Bi<sub>5</sub>Cu<sub>4</sub>S<sub>10</sub> (space group No. 12); r2SCAN+rVV10; magnetization M 0.00 μ_B/atom
B2 NiGa(211) (space group No. 221), treated as non-magnetic; DFT-PBEsol; surface formation energy 1.46 J/m2
Na<sub>3</sub>BiO<sub>4</sub> (space group No. 13); DFT-r2SCAN; volume per atom 12.9 Å³/atom [observed: volume = 13.08 Å³/atom (diffraction)]
MgPtCd(11-20) (space group No. 194); DFT-r2SCAN; work function φ 4.14 eV